{"compound": "Ag2VCO2F6", "space_group": "P-1", "method": "r2SCANh", "remark": "the magnetic order is undecided", "max. atomic moment [Bohr magnetons]": 0.78, "J_s [T]": 0.00, "energy of the lowest non-ferromagnetic order relative to the ferromagnetic state [meV per magnetic atom]": 0.0}
{"compound": "LiGeBO3", "space_group": "Cc", "method": "AFQMC on cohesion (with the RPA's size correction)", "AFQMC cohesive energy [eV/atom]": 5.41, "proportion of the cohesion energy arising from correlation effects [%]": 33}
{"compound": "LiNbFe2P2", "space_group": "P4mm", "method": "r²SCAN", "density [g/cm3]": 5.79, "cohesive energy [eV/atom]": 4.63, "DOS(E_F) [per eV per atom]": 0.283}
{"compound": "HgNiO3", "space_group": "R-3", "method": "r²SCAN", "mean atomic volume [Å³ per atom]": 11.4}
{"compound": "ZrSnSiO6", "space_group": "C2/m", "method": "r2SCAN+rVV10", "ΔH_f [eV/atom]": -2.90}
{"compound": "indium monoselenide", "space_group": "C2/m", "system": "(100) facet", "method": "r2SCAN+rVV10", "surface energy [J/m^2]": 0.37}
{"compound": "Li7Mn9Rh7O32", "space_group": "R3m", "system": "element: Li", "method": "r2SCAN+U", "decrease in cell volume on removing the least strongly bound Li atom [Å³]": 0.6, "net magnetic moment of the cell with one Li atom removed relative to the pristine cell [Bohr magnetons]": -1}
{"compound": "AlCO2N", "space_group": "C2/c", "method": "r²SCAN", "ΔH_f [eV/atom]": -1.52}
{"compound": "Cu3BeTe4", "space_group": "I-42m", "system": "(100) facet", "method": "r2SCAN+rVV10", "surface energy [J/m^2]": 0.51}
{"compound": "BiRuTaO7", "space_group": "P-1", "method": "r2SCAN+rVV10", "mean atomic volume [Å³ per atom]": 13.5}
{"compound": "Ag2NbSbO6", "space_group": "C2/m", "method": "r²SCAN", "ΔH_f [eV/atom]": -1.60}
{"compound": "ThGe", "space_group": "Fm-3m", "experiment": "volume = 27.63 Å³/atom (diffraction)", "method": "r2SCAN+rVV10", "mean atomic volume [Å³ per atom]": 28.0}